1. VS (Pnma), -2.4% biaxial strain in the (010) plane: MGGAC density of electronic states g(E) within roughly 0.2 eV on either side of the Fermi level 0.832 states/eV per atom
2. MgNi2 (Pnma): r2SCAN meta-GGA bulk modulus B_0 128 GPa
3. Ba2PbScTi2O9 (P-3m1): r2SCAN meta-GGA density 6.454 g/cm3, mean NN distance 2.138 Å, lattice parameter a 5.705 Å, unit cell dimension c 6.996 Å, ⟨d⟩ from the Pb site to its 12 NNs 2.840 Å
4. Au2Sn3Pb (Pn-3m): DFT-LDA (remark: doubtful: it includes the strain energy of another functional's geometry) formation energy -0.1 eV per atom
5. VRe (Pm-3m): PET-OMat-S (machine-learned potential) formation energy -0.4 eV per atom
6. NbTe2 (Pa-3): PBEsol+DMFT computed band gap 0.0 eV [experiment: NbTe2 (C2/m): band gap = 0 eV (a metal, no gap)]
7. MgAt2 (P-3m1): rev-vdW-DF2 formation energy -1.1 eV per atom
8. PbCdSn2S4 (P2/m): PET-OMAD-S (machine-learned potential) bulk modulus B_0 61 GPa
9. Ta5Mn4Co (P4/mmm): PET-OMat-S (machine-learned potential) arithmetic mean of the Voigt and Reuss shear moduli 93.01 GPa, VRH Young's modulus 245.0 GPa, C11 386.3 GPa, C12 133.2 GPa, C13 153.5 GPa, C33 355.7 GPa
10. TmZnIn (P63/mmc): optPBE-vdW computed band gap 0.0 eV
11. SrCu (P63/mmc): MS-B86bl computed band gap 0.0 eV
12. Ti4NiGaN2 (P-6m2), -1.5% uniaxial strain along [1-100]: WC density of electronic states g(E) within roughly 0.2 eV on either side of the Fermi level 0.714 states/eV per atom
13. InAlPSb (Pmc21): DFT (PBEsol) electron effective mass m* 0.11 m₀
14. RbY2TlSe4 (P-6m2), +2% biaxial strain in the (11-20) plane: HSE06 hybrid DFT computed direct band gap 3.271 eV, harmonic average of the effective mass of holes over crystal directions 0.655 m₀, energy difference ΔE with respect to the unstrained lattice 5.616 meV/atom, mean in-plane stress (negative in compression) 1.506 GPa
15. Pt3CuNi4 (Pmm2): AM05 net magnetic moment μ 0.4 μB/atom
16. CsIBr6 (C2/m): LAK (remark: doubtful) electron effective mass m* 0.39 m₀